DFT results

With rev-vdW-DF2, we obtain for Cr3Si-type V3Ge a volume of 13 Å³ per atom. Experimentally, V3Ge (Pm-3n) has a volume of 13.55 Å³/atom (diffraction).